First-principles data

Formula	Space group	System	Functional	Remark	Conduction band minimum below the vacuum level [eV]	experiment
carobbiite (potassium fluoride)	-	(110) surface, 5.6 Å thick film	GGA-PBEsol	-	0.98	-
Al4AsSb3	R3m	(11-20) surface, 8.5 Å film	r²SCAN	-	4.09	-
(11-20)-oriented In3P2Sb surface	P3m1	4.3 Å thick film	GGA-PBEsol	-	3.64	-
(010)-oriented GaAl2PAs2 surface	Imm2	12.0 Å thick film	HSE06@PBE	-	3.87	-
YNbO4	P2/c	(001) surface, 10.5 Å film	BLYP	-	3.50	-
(110)-oriented GeSi2 surface	C2/m	hydrogen-terminated film, 11.1 Å thick	GGA-PBEsol	-	3.64	-
H2NiO2	P-3m1	sheet, 1 layer	HSE	-	1.20	-
Sb2Te3 (antimony telluride)	-	atomically thin sheet, -2% in-plane biaxial strain	HSE03	-	4.01	-
BiSbSTe2	R3m	atomically thin sheet, number of layers: 3	r2SCAN+D3(BJ)	doubtful	4.28	-
Janus SnSSe	-	atomically thin sheet, number of layers: 4	r2SCAN+rVV10	doubtful	5.11	-
Cd2ZnCl6	C2/m	atomically thin sheet, number of layers: 2	HSE06@PBE	-	3.70	-
(11-20)-oriented HgZnSeTe surface	P3m1	6.5 Å thick film	PBEsol+D3(BJ)	-	4.18	-
In4AlP3Sb2	R3m	(010) surface, 4.3 Å film	GGA-PBE	-	3.42	-
GeSb2Se2Te2	-	neutral Se vacancy (next to 3 Sb) in a sheet, 28-atom cell	optB88-vdW	doubtful	5.73	-
wolframite-type ScTaO4	P2/c	(001) surface, 10.3 Å film	GGA-PBE	-	3.40	-
(11-20)-oriented InGaN2 surface	R3m	6.8 Å thick film	r²SCAN	-	4.51	-
(010)-oriented CaCdS2O8 surface	Amm2	10.4 Å thick film	revPBE+D3	-	3.40	-
(100)-oriented alpha-PbO2-type germanium dioxide surface	-	6.5 Å thick film	LDA	-	6.88	-
(11-20)-oriented In2CO surface	P3m1	7.4 Å thick film	GGA-PBE	-	4.88	-
(10-10)-oriented Mg3SeTe2 surface	P63mc	7.8 Å thick film	HSE06@PBE	-	3.20	-
AlN (aluminum nitride)	-	(11-20) surface, 7.8 Å thick film	GGA-PBE	-	2.98	AlN (P63mc): electron affinity = 1.9 eV
SnSi2Ge3	P3m1	(11-20) surface, 4.1 Å film, hydrogen-capped	GGA-PBE	-	3.10	-
Ge2BiSb3Te8	Cm	atomically thin sheet, 1L nanosheet	HSE06@PBE	doubtful	3.97	-
LaYO3 (lanthanum yttrium oxide)	P3m1	(11-20) surface, 7.6 Å thick film	GGA-PBE	-	1.35	-
(11-20)-oriented ScZn2Te3H surface	P-6m2	3.9 Å thick film	GGA-PBEsol	-	4.86	-
Al4PAsSb2	Cm	(010) surface, 6.2 Å film	r²SCAN	-	4.97	-
HfTiGe2Te8	Cm	sheet, 2 layers	optB88-vdW	-	4.44	-
(010)-oriented Ga2AlPAs2 surface	Imm2	8.0 Å thick film	GGA-PBEsol	-	4.14	-
InGaSe2	R3m	sheet, 4 layers	PBE+D3(BJ)	doubtful	4.97	-
BiSbSeTe2	R3m	atomically thin sheet, number of layers: 3	r2SCAN+D3(BJ)	doubtful	4.36	-
orthorhombic germanium selenide	-	atomically thin sheet, number of layers: 2	LDA	-	3.71	GeSe (Pnma): electron affinity = 4.27 eV (ionisation energy less the band gap)
BiSbTe3	P21/m	sheet, 2 layers	PBE+D3	-	4.37	-